zinc-blende HgSe, +1.2% biaxial strain parallel to (111) by r2SCAN => volume 30 Å3/atom; vs measured: unstrained HgSe (F-43m): volume = 27.98 Å³/atom (diffraction)